Task: estimate the PET-OMAD-S (machine-learned potential) result for anatase titanium(IV) oxide.
Answer: polycrystalline shear modulus in the Voigt-Reuss-Hill approximation 54.05 GPa, E_VRH 148.1 GPa, single-crystal elastic constant C11 359.6 GPa, single-crystal elastic constant C12 143.7 GPa, single-crystal elastic constant C13 148.4 GPa and single-crystal elastic constant C33 196.8 GPa
In the lab, TiO2 (phase not stated) shows a shear modulus of 113.54 GPa (single crystal, 298 K). In the lab, TiO2 (rutile, P42/mnm) shows a Young's modulus of 290 GPa.

Task: estimate the DFT (PBEsol) result for cubic strontium dichloride.
Answer: polycrystalline shear modulus in the Voigt-Reuss-Hill approximation 15.05 GPa, E_VRH 39.91 GPa, single-crystal elastic constant C11 73.26 GPa, single-crystal elastic constant C12 20.60 GPa and single-crystal elastic constant C44 10.16 GPa
As measured, SrCl2 (Fm-3m) has a shear modulus of 14.41 GPa (fluorite, 298 K, Hill average of single-crystal constants, Brillouin scattering elastic constants), a C11 of 68 GPa (fluorite, single crystal, 300 K, ultrasonic), a C12 of 16 GPa (fluorite, single crystal, 300 K, ultrasonic) and a C44 of 9.72 GPa.

Q: What does MACE-MPA-0 (machine-learned potential) give for TaWGe4 (P4/mmm)?
A: The polycrystalline shear modulus in the Voigt-Reuss-Hill approximation is 106.5 GPa, the E_VRH is 263.8 GPa, the single-crystal elastic constant C11 is 269.0 GPa, the single-crystal elastic constant C12 is 130.3 GPa, the single-crystal elastic constant C13 is 94.67 GPa and the single-crystal elastic constant C33 is 340.8 GPa.

Task: estimate the DFT (PBEsol) result for the beryllium cadmium telluride BeCd3Te4 (#215).
Answer: polycrystalline shear modulus in the Voigt-Reuss-Hill approximation 17.79 GPa, E_VRH 47.22 GPa, highest zone-center phonon frequency of the computed cell 406.4 cm^-1, energy of mixing ΔE_mix (reference states: CdTe and BeTe, both in space group F-43m) 28.76 meV per atom, ν (Hill average) 0.327 and vL (polycrystal) 3.460 km s⁻¹

Q: What does PET-OMat-S (machine-learned potential) give for the scandium yttrium aluminum nitride ScYAl2N4 (#160)?
A: The polycrystalline shear modulus in the Voigt-Reuss-Hill approximation is 124.8 GPa, the E_VRH is 308.7 GPa, the single-crystal elastic constant C11 is 378.4 GPa, the single-crystal elastic constant C12 is 126.0 GPa, the single-crystal elastic constant C13 is 73.13 GPa and the single-crystal elastic constant C33 is 457.4 GPa.

Task: estimate the DFT (PBEsol) result for ordered Si0.5Sn0.5 (#187) (-2.4% biaxial strain in the (0001) plane).
Answer: polycrystalline shear modulus in the Voigt-Reuss-Hill approximation 35.35 GPa, E_VRH 91.19 GPa, single-crystal elastic constant C11 128.2 GPa, single-crystal elastic constant C12 52.87 GPa, single-crystal elastic constant C13 35.55 GPa and single-crystal elastic constant C33 147.0 GPa

Task: estimate the DFT (PBE) result for diamond cubic elemental silicon (#227).
Answer: polycrystalline shear modulus in the Voigt-Reuss-Hill approximation 62.69 GPa, E_VRH 152.3 GPa, single-crystal elastic constant C11 153.2 GPa, single-crystal elastic constant C12 56.82 GPa and single-crystal elastic constant C44 74.76 GPa
Experiment gives it a shear modulus of 65.97 GPa (298 K), a Young's modulus of 160 GPa (300 K, nominal value), a C11 of 166 GPa (diamond, ultrasonic wave propagation), a C12 of 63.94 GPa (single crystal, 300 K) and a C44 of 79 GPa (298 K).

Q: What does DFT (PBE) give for α-trimagnesium dibismuthide?
A: The polycrystalline shear modulus in the Voigt-Reuss-Hill approximation is 13.67 GPa, the E_VRH is 36.52 GPa, the single-crystal elastic constant C11 is 60.10 GPa, the single-crystal elastic constant C12 is 32.39 GPa, the single-crystal elastic constant C13 is 19.91 GPa and the single-crystal elastic constant C33 is 67.92 GPa.
When Mg3Bi2 (P-3m1) is measured, the shear modulus is 13.4 GPa (resonant ultrasound spectroscopy) and the Young's modulus is 36 GPa (by resonant ultrasound spectroscopy).

Q: What does DFT (PBEsol) give for ZnO (F-43m) (+2% uniaxial strain along [001])?
A: The polycrystalline shear modulus in the Voigt-Reuss-Hill approximation is 38.96 GPa, the E_VRH is 107.3 GPa, the elastic strain energy is 0.739 meV per atom, the uniaxial stress (+ tensile, − compressive) is 1.227 GPa and the ν (Hill average) is 0.377.
Experiment gives unstrained ZnO (P63mc) a Poisson's ratio of 0.34. Experiment gives unstrained ZnO (wurtzite, P63mc) a shear modulus of 46.3 GPa (single crystal, 298 K, Hill average from single-crystal constants, ultrasonic pulse) and a Young's modulus of 124 GPa (Voigt average from measured single-crystal stiffnesses).

Task: estimate the DFT (PBEsol) result for rock-salt NaCl (Fm-3m).
Answer: polycrystalline shear modulus in the Voigt-Reuss-Hill approximation 15.26 GPa, E_VRH 38.29 GPa, single-crystal elastic constant C11 55.26 GPa, single-crystal elastic constant C12 11.34 GPa and single-crystal elastic constant C44 11.92 GPa
Measurements on it find a shear modulus of 15 GPa (cubic, polycrystal, 293 K), a Young's modulus of 40.2 GPa, a C11 of 48.7 GPa (cubic, single crystal, 298 K), a C12 of 12.3 GPa (adiabatic) and a C44 of 12.65 GPa (NaCl type, single crystal).

Q: What does PET-MAD-S 1.6 (machine-learned potential) give for the tantalum hafnium carbide TaHfC2 (#123)?
A: The polycrystalline shear modulus in the Voigt-Reuss-Hill approximation is 158.6 GPa, the E_VRH is 390.2 GPa, the single-crystal elastic constant C11 is 442.0 GPa, the single-crystal elastic constant C12 is 205.2 GPa, the single-crystal elastic constant C13 is 75.98 GPa and the single-crystal elastic constant C33 is 570.5 GPa.
When TaHfC2 (alloy, Fm-3m) is measured, the Young's modulus is 523.8 GPa.

Q: What does PET-OMat-S (machine-learned potential) give for the lithium beryllium antimonide LiBeSb (#129)?
A: The polycrystalline shear modulus in the Voigt-Reuss-Hill approximation is 18.26 GPa, the E_VRH is 47.21 GPa, the single-crystal elastic constant C11 is 93.22 GPa, the single-crystal elastic constant C12 is 15.72 GPa, the single-crystal elastic constant C13 is 19.36 GPa and the single-crystal elastic constant C33 is 54.99 GPa.